Calculated properties

Task: estimate the DFT (PBE) result for 3C-carborundum (pressurized to 7.5 GPa) (remark: without LO-TO splitting).
Answer: highest phonon wavenumber at q = 0 (without LO–TO splitting) 807 1/cm
Experimentally, SiC (3C (zinc blende), F-43m) at ambient pressure has a highest zone-centre phonon of 797.5 cm⁻¹ (292 K, FTIR reflectance).

Q: What does DFT (r2SCAN) give for cubic tripotassium bismuthide (-1% uniaxial deformation along [110]) (remark: without LO-TO splitting)?
A: The highest phonon wavenumber at q = 0 (without LO–TO splitting) is 114 1/cm.

Q: What does DFT (r2SCAN) give for elemental silicon in C2/m, monoclinic (+3.6% uniaxial deformation along [100]) (remark: without LO-TO splitting)?
A: The highest phonon wavenumber at q = 0 (without LO–TO splitting) is 535 1/cm.
Experimentally, unstrained Si (diamond cubic, Fd-3m) has a highest zone-centre phonon of 520.4 cm⁻¹ (Raman spectroscopy).

Q: What does DFT (r2SCAN) give for Cd₃Y in Fm-3m, cubic (remark: without LO-TO splitting)?
A: The highest phonon wavenumber at q = 0 (without LO–TO splitting) is 157 1/cm.

Q: What does MACE-MPA-0 (machine-learned potential) give for Ni₈CN in P4/mmm, tetragonal (remark: without LO-TO splitting)?
A: The highest phonon wavenumber at q = 0 (without LO–TO splitting) is 597 1/cm.

Task: estimate the PET-MAD-S 1.6 (machine-learned potential) result for InPdAu₂ in P4/mmm, tetragonal ((001) in-plane biaxial strain of -3%, no out-of-plane cell relaxation) (remark: without LO-TO splitting).
Answer: highest phonon wavenumber at q = 0 (without LO–TO splitting) 188 1/cm

Task: estimate the PBE+D3(BJ) result for TiZrS₄ in P-3m1, trigonal (strained +5.4% in shear between [0001] and [1-100]) (remark: without LO-TO splitting).
Answer: highest phonon wavenumber at q = 0 (without LO–TO splitting) 368 1/cm

Task: estimate the DFT-LDA result for InLiO in P4/mmm (+1.6% biaxial strain in the (110) plane, other dimensions held) (remark: without LO-TO splitting).
Answer: highest phonon wavenumber at q = 0 (without LO–TO splitting) 371 1/cm

Q: What does MACE-MPA-0 (machine-learned potential) give for AlCoAg in I4mm, tetragonal (+4.5% biaxial strain parallel to (001)) (remark: without LO-TO splitting)?
A: The highest phonon wavenumber at q = 0 (without LO–TO splitting) is 257 1/cm.

Task: estimate the vdW-DF-C09 result for aluminium nitride in F-43m, cubic (remark: without LO-TO splitting).
Answer: highest phonon wavenumber at q = 0 (without LO–TO splitting) 651 1/cm
Experiment gives AlN (F-43m) a highest zone-centre phonon of 646 cm⁻¹ (film, infrared spectroscopic ellipsometry).

Q: What does DFT (PBE) give for B2 CoGa in Pm-3m (-3.6% uniaxial strain along [110], other dimensions held) (remark: without LO-TO splitting)?
A: The highest phonon wavenumber at q = 0 (without LO–TO splitting) is 270 1/cm.

Q: What does PET-OMAD-S (machine-learned potential) give for Ti₂CaBaO₆ in Fm-3m, cubic (remark: without LO-TO splitting)?
A: The highest phonon wavenumber at q = 0 (without LO–TO splitting) is 798 1/cm.

Q: What does DFT-LDA give for BaCaSn2O6 in P4/mmm (remark: without LO-TO splitting)?
A: The highest phonon wavenumber at q = 0 (without LO–TO splitting) is 818 1/cm.

Task: estimate the PET-OMAD-S (machine-learned potential) result for Ga₃AlP₄ in P-43m, cubic (+3% biaxial strain parallel to (001)) (remark: without LO-TO splitting).
Answer: highest phonon wavenumber at q = 0 (without LO–TO splitting) 405 1/cm

Q: What does MACE-MPA-0 (machine-learned potential) give for CdSnMg₂Se₄ in P4/mmm, tetragonal (remark: without LO-TO splitting)?
A: The highest phonon wavenumber at q = 0 (without LO–TO splitting) is 200 1/cm.

Task: estimate the PET-MAD-S 1.6 (machine-learned potential) result for AgK₅S₃ in P-62m, hexagonal (fixed K₅AgSe₃ cell) (remark: without LO-TO splitting).
Answer: highest phonon wavenumber at q = 0 (without LO–TO splitting) 238 1/cm

Task: estimate the MACE-MPA-0+D3(BJ) (machine-learned potential) result for BaSc2SnO6 in R32 (remark: without LO-TO splitting).
Answer: highest phonon wavenumber at q = 0 (without LO–TO splitting) 720 1/cm

Q: What does PBE+D3(BJ) give for HfSSe in C2/m, monoclinic (strained +0.75% in shear between [010] and [001]) (remark: without LO-TO splitting)?
A: The highest phonon wavenumber at q = 0 (without LO–TO splitting) is 309 1/cm.

Q: What does DFT (r2SCAN) give for Cd3Hg3Zn2Se8 in Cmm2 (remark: without LO-TO splitting)?
A: The highest phonon wavenumber at q = 0 (without LO–TO splitting) is 210 1/cm.

Q: What does DFT (PBE) give for cesium monoxide in R-3m, rhombohedral (-1.5% uniaxial deformation along [1-100]) (remark: without LO-TO splitting)?
A: The highest phonon wavenumber at q = 0 (without LO–TO splitting) is 276 1/cm.

Q: What does SevenNet-0+D3(BJ) (machine-learned potential) give for PtHfS₄ in P2/m, monoclinic ((100) in-plane biaxial strain of +1.5%, no out-of-plane cell relaxation) (remark: without LO-TO splitting)?
A: The highest phonon wavenumber at q = 0 (without LO–TO splitting) is 330 1/cm.

Q: What does DFT (PBEsol) give for HfZrO₄ in Pnc2, orthorhombic (remark: without LO-TO splitting)?
A: The highest phonon wavenumber at q = 0 (without LO–TO splitting) is 773 1/cm.

Q: What does Stillinger-Weber (force field) give for Zn2SeTe in P3m1 (+1.5% biaxial strain in the (11-20) plane, other dimensions held) (remark: without LO-TO splitting)?
A: The highest phonon wavenumber at q = 0 (without LO–TO splitting) is 306 1/cm.

Q: What does DFT-LDA give for antifluorite Mg2Sn in Fm-3m (remark: without LO-TO splitting)?
A: The highest phonon wavenumber at q = 0 (without LO–TO splitting) is 221 1/cm.
In experiments on it, the highest zone-centre phonon is 221 cm⁻¹ (antifluorite, ceramic, 300 K, Raman spectroscopy).

Q: What does DFT (PBE) give for Cr3InN4 in Pm-3m (remark: not the ground state; without LO-TO splitting)?
A: The highest phonon wavenumber at q = 0 (without LO–TO splitting) is 637 1/cm.

Task: estimate the MACE-MPA-0 (machine-learned potential) result for Sn₂PdAu₂Sb in P-4m2, tetragonal (remark: without LO-TO splitting).
Answer: highest phonon wavenumber at q = 0 (without LO–TO splitting) 136 1/cm

Task: estimate the PET-OMAD-S (machine-learned potential) result for a sheet of TlGaSe2 (remark: without LO-TO splitting).
Answer: highest phonon wavenumber at q = 0 (without LO–TO splitting) 249 1/cm

Q: What does PET-OMat-S (machine-learned potential) give for Pt₂GeSi in Pmm2, orthorhombic (remark: without LO-TO splitting)?
A: The highest phonon wavenumber at q = 0 (without LO–TO splitting) is 341 1/cm.

Task: estimate the DFT (r2SCAN) result for PtAgMg₂ in Fm-3m, cubic (pressurized to 8 GPa) (remark: without LO-TO splitting).
Answer: highest phonon wavenumber at q = 0 (without LO–TO splitting) 317 1/cm

Task: estimate the DFT (PBE) result for rock-salt MgSe in Fm-3m (+1.5% uniaxial strain along [110], other dimensions held) (remark: without LO-TO splitting).
Answer: highest phonon wavenumber at q = 0 (without LO–TO splitting) 174 1/cm

Q: What does DFT (PBEsol) give for GeHfO₄ in Cmmm, orthorhombic (remark: without LO-TO splitting)?
A: The highest phonon wavenumber at q = 0 (without LO–TO splitting) is 800 1/cm.

Q: What does DFT (PBEsol) give for lanthanum lutetium oxide in P3m1, trigonal ((0001) in-plane biaxial strain of +1.6%, no out-of-plane cell relaxation) (remark: without LO-TO splitting)?
A: The highest phonon wavenumber at q = 0 (without LO–TO splitting) is 522 1/cm.